r2SCAN run on ScAl3O6 (space group R32) finished: cell volume per atom = 9.3 Å³/atom
BEEF-vdW run on hexagonal La2O3 (space group P-3m1) finished: cell volume per atom = 16.9 Å³/atom; vs experimental value: La2O3 (Ia-3): volume 18.62 Å³/atom (diffraction)